DFT results

AgVS$_3$ (No. 161)
functional: MACE-MPA-0 (machine-learned potential)
elastic constant C11: 105.5 GPa
elastic constant C12: 59.94 GPa
elastic constant C13: 40.77 GPa
elastic constant C33: 63.64 GPa
elastic constant C44: -0.77 GPa

ThCr2Si2-type LaCo2P2 (I4/mmm)
functional: DFT (PBE)
density of states within about 0.2 eV of the Fermi level: 0.708 states/eV per atom
spin polarisation near the Fermi level: 35.08 %
largest spin moment on one atom: 0.448 μB
Drude plasma energy (mean over directions): 3.860 eV
Drude plasma energy (in the basal plane): 3.841 eV
Drude plasma energy (along c): 3.897 eV
experiment: ordered moment 0.46 μB (single crystal, for Co, 2 K, spontaneous magnetisation per Co)

LaIrP (No. 109), -0.75% (110) biaxial strain
functional: r2SCAN meta-GGA
computed band gap: 0.00 eV
experiment: unstrained LaIrP (I41md): band gap 0 eV (a metal, no gap)

AlBN2 (Pmm2), at 1 GPa
functional: r²SCAN+D3(BJ)
lattice constant a: 2.745 Å
lattice constant b: 6.626 Å
lattice constant c: 9.922 Å
density: 2.422 g/cm³
mean distance to the nearest neighbour: 1.541 Å
shortest distance from N to its first shell of neighbours: 1.415 Å